{"formula": "WMoS2Se2", "case": "sheet", "xc": "r2SCAN", "softest optical mode frequency at q = 0 (negative if unstable) [1/cm]": 117.5}
{"formula": "tetragonal strontium calcium tantalum oxide (SrCaTa2O6)", "sg": "I-42m", "case": "(110) in-plane biaxial strain of -1.5%", "xc": "MACE-MPA-0 (machine-learned potential)", "mean atomic volume [Å3/atom]": 12.7}
{"formula": "tetragonal SeMoO6", "sg": "P4/mmm", "case": "at p = 7.5 GPa", "xc": "LDA", "density of states within about 0.2 eV of the Fermi energy [states/eV per atom]": 0.505}
{"formula": "monoclinic InGaAl2AsP2Sb", "sg": "Pm", "case": "+0.75% shear, axes [001] and [010]", "xc": "HSE06@PBE", "calculated minimum direct energy gap [eV]": 0.941}
{"formula": "hexagonal magnesium copper vanadium oxide (MgCu2VO4)", "sg": "P-6m2", "case": "(0001)-plane biaxial strain: -1.5%, cell clamped out of plane", "xc": "AM05+U", "remark": "doubtful", "density of states within about 0.2 eV of the Fermi energy [states/eV per atom]": 0.105}
{"formula": "InNbS2Se2", "sg": "Pm", "case": "+1.5% uniaxial strain along [001]", "xc": "PBE+D3(BJ)", "ΔE vs. the undeformed cell [meV atom⁻¹]": 0.789, "stress along the uniaxial loading direction (positive for tension) [GPa]": 0.808}
{"formula": "tetragonal ScPO4", "sg": "I-4", "measured": "ScPO4 (I41/amd): optical gap 7.5 eV (powder, exciton peak in VUV luminescence excitation spectrum)", "xc": "PBE", "calculated bandgap energy [eV]": 5.11}
{"formula": "CsCl-type RuAl", "measured": "bulk modulus 208 GPa (polycrystal, experimental column of Table 8)", "xc": "SevenNet-l3i5 (machine-learned potential)", "bulk modulus B [GPa]": 208}
{"formula": "orthorhombic sodium potassium sulfide (Na2KS3)", "sg": "Amm2", "case": "+2.25% [100] uniaxial strain", "xc": "vdW-DF-cx", "electron effective mass m* [mₑ]": 0.52}
{"formula": "tetragonal yttrium tantalum oxide (YTaO4)", "sg": "P-4m2", "xc": "PBEsol", "remark": "doubtful", "electron effective mass m* [mₑ]": 0.65}
{"formula": "hexagonal NbPI", "sg": "P-6m2", "xc": "rev-vdW-DF2", "density of states within about 0.2 eV of the Fermi energy [states/eV per atom]": 0.923}
{"formula": "α-quartz SiO2", "case": "+2.4% [0001] uniaxial strain, lateral dimensions fixed", "measured": "unstrained SiO2 (quartz, P3121): static permittivity 4.5 (at 1.8 GHz)", "xc": "PBEsol", "static dielectric constant": 4.6}
{"formula": "rhombohedral titanium chromium oxide (TiCr3O6)", "sg": "R3", "xc": "PET-OMat-S (machine-learned potential)", "softest optical mode frequency at q = 0 (negative if unstable) [1/cm]": 126.1}
{"formula": "Rb4Au7Sn2", "sg": "R-3m", "xc": "PBEsol+SOC", "density of states within about 0.4 eV of the Fermi energy [states/eV per atom]": 0.266}
{"formula": "HfWTi2Si4", "sg": "Pm", "xc": "PET-OMAD-S (machine-learned potential)", "isotropic shear modulus μ (Hill approximation) [GPa]": 100.7, "polycrystalline Young's modulus (Hill) [GPa]": 251.0, "ν_H": 0.247, "polycrystalline longitudinal elastic wave velocity v_l [km/s]": 6.130, "transverse elastic wave velocity in the polycrystal [km/s]": 3.554, "Θ_D (elastic) [K]": 477.7}
{"formula": "cubic iron antimonide (Fe3Sb)", "sg": "Pm-3m", "xc": "PET-OMat-S (machine-learned potential)", "softest optical mode frequency at q = 0 (negative if unstable) [1/cm]": 126.9}
{"formula": "trigonal strontium zinc arsenide (SrZn2As2)", "sg": "P-3m1", "xc": "r2SCAN", "mean atomic volume [Å3/atom]": 22.4}
{"formula": "Cs2TiCl6", "sg": "Fm-3m", "case": "at 6 GPa", "xc": "WC", "electron effective mass m* [mₑ]": 1.56}
{"formula": "Ga3Al3As2PSb3", "sg": "P31m", "case": "P31m order with 33% unlike pairs", "xc": "PBE", "mean atomic volume [Å3/atom]": 26.1}
{"formula": "hexagonal InVP2Br2", "sg": "P-6m2", "case": "-3% [1-100] uniaxial strain", "xc": "LDA", "mean atomic volume [Å3/atom]": 21.6}
{"formula": "GdCu5", "sg": "P6/mmm", "measured": "volume 15.02 Å³/atom (diffraction)", "xc": "PBEsol", "mean atomic volume [Å3/atom]": 14.4}
{"formula": "hexagonal silver chloride (AgCl)", "sg": "P63mc", "measured": "AgCl (cerargyrite, Fm-3m): density 5.56 g/cm³ (given as specific gravity)", "xc": "PBEsol", "volumetric mass density [g/cc]": 4.670, "mean distance to the closest neighbouring atom [angstrom]": 2.543, "cell length a [angstrom]": 4.198, "c lattice constant [angstrom]": 6.678, "⟨d_NN⟩ (Cl site, 4-fold coordination) [angstrom]": 2.549}
{"formula": "rhombohedral W2CSi", "sg": "R-3m", "xc": "PBEsol", "density of states within about 0.2 eV of the Fermi energy [states/eV per atom]": 0.621, "⟨v_F⟩ [10⁵ m/s]": 5.160}
{"formula": "tetragonal intermetallic V2RuFe", "sg": "P4/mmm", "xc": "CHGNet 0.3.0 (machine-learned potential)", "mean atomic volume [Å3/atom]": 12.8}
{"formula": "trigonal InAl5As2Sb4", "sg": "P3m1", "xc": "HSE06", "calculated bandgap energy [eV]": 1.03}
{"formula": "monoclinic Sc2GeSiO7", "sg": "Cm", "case": "(001) in-plane biaxial strain of +1.6%", "xc": "LDA", "remark": "doubtful: it includes the strain energy of another functional's geometry", "ΔE vs. the undeformed cell [meV atom⁻¹]": 7.222}
{"formula": "orthorhombic ordered Sn0.5Ge0.5O2", "sg": "Cmmm", "xc": "revPBE", "softest optical mode frequency at q = 0 (negative if unstable) [1/cm]": 68.33}
{"formula": "tetragonal hafnium niobium tungsten nitride (HfNb2WN2)", "sg": "P4mm", "xc": "PET-OMat-S (machine-learned potential)", "softest optical mode frequency at q = 0 (negative if unstable) [1/cm]": 91.52}
{"formula": "tetragonal lead zirconium oxide (PbZrO3)", "sg": "P4mm", "case": "in the PbTiO3 lattice", "xc": "PBEsol", "mean distance to the closest neighbouring atom [angstrom]": 2.063, "⟨d_NN⟩ (Zr site, 5-fold coordination) [angstrom]": 1.980}
{"formula": "monoclinic barium strontium titanium oxide (BaSrTi2O6)", "sg": "Cm", "case": "(001) in-plane biaxial strain of -2%", "xc": "rigid-ion Morse (force field)", "remark": "doubtful", "softest optical mode frequency at q = 0 (negative if unstable) [1/cm]": 121.2}
{"formula": "CrNbSe4", "sg": "Cmmm", "xc": "LDA", "density of states within about 0.2 eV of the Fermi energy [states/eV per atom]": 0.551, "spin polarization near the Fermi level [%]": 25.52, "largest atomic spin magnetic moment [Bohr magnetons]": 2.348}
{"formula": "cubic thallium chloride (TlCl)", "sg": "Fm-3m", "measured": "TlCl (Pm-3m): static permittivity 31.9 (table mostly at 300 K)", "xc": "PBE", "static dielectric constant": 23.7}